Calculated properties

DFT (r2SCAN) predicts that the lanthanum palladium oxide La2Pd2O5 (#84) has a volume of 14 Å³ per atom. When La2Pd2O5 (P42/m) is measured, the volume is 14.05 Å³/atom (diffraction).

DFT (r2SCAN) gives ErMnSn2 intermetallic (#55) a volume of 23 Å³ per atom.

DFT (r2SCAN) predicts that the potassium manganese uranium sulfide KMnUS3 (#63) has a volume of 25 Å³ per atom.

DFT (r2SCAN) gives LaNiIr2Al4 (R-3m) a volume of 17 Å³ per atom.

r²SCAN+U predicts that the rubidium neptunium iodide Rb4NpI7 (#12) has a volume of 57 Å³ per atom.

DFT (r2SCAN) predicts that LaHfZn17 (R3m) has a volume of 15 Å³ per atom.

r²SCAN+rVV10 gives antimony(III) oxide (#12) a volume of 17 Å³ per atom. As measured, Sb2O3 (Fd-3m) has a volume of 17.10 Å³/atom (diffraction).

DFT (r2SCAN) gives SrScAg2 intermetallic (#123) a volume of 24 Å³ per atom.